First-principles data

Calculations on orthorhombic SrLaGa3O7 (strontium lanthanum gallium oxide) (Cmm2, no. 35) with HSE06 hybrid DFT yield a computed min. direct gap of 5.04 eV.
Calculations on monoclinic TlBa2F7 (thallium barium fluoride) (P2_1/c, no. 14) with HSE06 hybrid DFT yield a computed min. direct gap of 5.73 eV.
Calculations on orthorhombic NaTlS (sodium thallium sulfide) (Pnma, no. 62) with DFT (PBEsol) yield a computed min. direct gap of 0.46 eV.
Calculations on ScSeS (P-1) with HSE06 hybrid DFT yield a computed min. direct gap of 1.99 eV.
Experimentally, Ca3N2 (α, anti-bixbyite, Ia-3) has a band gap of 1.55 eV. With HSE06 hybrid DFT, we obtain for monoclinic Ca3N2 (tricalcium dinitride) (C2/m, no. 12) a computed min. direct gap of 2.48 eV.
With HSE06 hybrid DFT, we obtain for triclinic CsMg6Al5Te14 (cesium magnesium aluminum telluride) (P1, no. 1) a computed min. direct gap of 2.98 eV.
With HSE06 hybrid DFT, we obtain for Tl2PbBiIn3S8 (C2/m) a computed min. direct gap of 0.49 eV.
Calculations on KGaSb4 (Pnma) with HSE06 hybrid DFT yield a computed min. direct gap of 0.76 eV.
With HSEsol, we obtain for orthorhombic BeZnAs2 (beryllium zinc arsenide) (Pca2_1, no. 29) a computed min. direct gap of 1.66 eV, a density of 5.48 g cm⁻³ and a decomposition energy (negative if stable) of 97 meV atom⁻¹.
With r2SCANh, we obtain for CdSnP8 (P-1) a computed min. direct gap of 0.67 eV, a density of 3.62 g cm⁻³ and a decomposition energy (negative if stable) of 93 meV atom⁻¹.
Calculations on orthorhombic NaCoPtO4 (sodium cobalt platinum oxide) (Pnma, no. 62) with HSE06 hybrid DFT yield a computed min. direct gap of 2.68 eV.
Calculations on HfNbN3 (R-3) with HSE06+D3 yield a computed min. direct gap of 2.74 eV, a density of 8.89 g cm⁻³ and a decomposition energy (negative if stable) of 113 meV atom⁻¹.
With HSE06 hybrid DFT, we obtain for BeSi7B55As7 (P1) a computed min. direct gap of 2.22 eV.
Calculations on HfMo6S8 (R-3) with HSE06 hybrid DFT yield a computed min. direct gap of 1.00 eV and a computed band gap including spin-orbit coupling of 0.88 eV.
With r2SCANh, we obtain for monoclinic Ge3SiO8 (P2_1/c, no. 14) a computed min. direct gap of 4.38 eV, a density of 5.87 g cm⁻³ and a decomposition energy (negative if stable) of 48 meV atom⁻¹.
With HSE06 hybrid DFT, we obtain for rhombohedral Mg7Mn3V3O13 (magnesium manganese vanadium oxide) (R3, no. 146) a computed min. direct gap of 2.44 eV.
With HSE06 hybrid DFT, we obtain for orthorhombic CaGa2O4 (monocalcium gallate) (Pna2_1, no. 33) a computed min. direct gap of 4.87 eV and a computed band gap including spin-orbit coupling of 4.86 eV.
Calculations on monoclinic Cs2Hg3SiTe6 (C2/c, no. 15) with HSE06 hybrid DFT yield a computed min. direct gap of 1.60 eV.
As measured, La2O3 (P-3m1) has a band gap of 5.7 eV and a density of 6.51 g/cm³ (hexagonal, X-ray). As measured, La2O3 (C-form, Ia-3) has an optical gap of 5.6 eV (film, onset of strong absorption, UV absorption edge). With HSE06 hybrid DFT, we obtain for hexagonal lanthanum sesquioxide (P-3m1, no. 164) a computed min. direct gap of 5.40 eV, a computed band gap including spin-orbit coupling of 5.26 eV, a density of 6.62 g cm⁻³ and a decomposition energy (negative if stable) of 19 meV atom⁻¹.
As measured, GaAl3O6 (alloy, R-3c) has a band gap of 7.88 eV (film, XPS energy-loss onset). With HSE06 hybrid DFT, we obtain for cubic GaAl3O6 (gallium aluminum oxide) (Ia-3, no. 206) a computed min. direct gap of 6.40 eV, a density of 4.53 g cm⁻³ and a decomposition energy (negative if stable) of 56 meV atom⁻¹.
With HSE06 hybrid DFT, we obtain for orthorhombic OF2 (oxygen difluoride) (Imm2, no. 44) a computed min. direct gap of 5.11 eV.
Calculations on AlBO3 (C2/c) with HSE06 hybrid DFT yield a computed min. direct gap of 6.90 eV.
With HSE06 hybrid DFT, we obtain for BeInGaSnAs4 (I-4) a computed min. direct gap of 1.20 eV.
Calculations on monoclinic Sn5P12S5 (Pm, no. 6) with HSE06 hybrid DFT yield a computed min. direct gap of 1.07 eV.
Calculations on Bi2FeInO6 (R3) with r2SCAN+U yield a computed min. direct gap of 2.63 eV and a computed band gap including spin-orbit coupling of 2.51 eV.
With revTPSS, we obtain for monoclinic Ra3AlN3 (radium aluminum nitride) (P2_1/c, no. 14) a computed min. direct gap of 0.82 eV.
When Cs2S (Pnma) is measured, the density is 4.15 g/cm³ (pycnometric). Calculations on cubic Cs2S (dicesium sulfide) (Fm-3m, no. 225) with HSE06+D3 yield a computed min. direct gap of 3.56 eV and a density of 3.92 g cm⁻³.
Calculations on monoclinic TiNbVO6 (titanium niobium vanadium oxide) (Cm, no. 8) with HSE06 hybrid DFT yield a computed min. direct gap of 2.25 eV.
With HSE06 hybrid DFT, we obtain for orthorhombic GaAl2F7 (gallium aluminum fluoride) (Pmc2_1, no. 26) a computed min. direct gap of 1.66 eV.
Calculations on rhombohedral CrMoF6 (chromium molybdenum fluoride) (R-3, no. 148) with r2SCAN+U yield a computed min. direct gap of 3.82 eV.
Calculations on monoclinic Si7P8 (C2/m, no. 12) with HSE06 hybrid DFT yield a computed min. direct gap of 0.93 eV, a density of 2.05 g cm⁻³ and a decomposition energy (negative if stable) of 38 meV atom⁻¹.
Calculations on rhombohedral TeS2 (tellurium disulfide) (R-3m, no. 166) with HSE06+D3 yield a computed min. direct gap of 0.79 eV, a computed band gap including spin-orbit coupling of 0.62 eV, a density of 4.52 g cm⁻³ and a decomposition energy (negative if stable) of 140 meV atom⁻¹.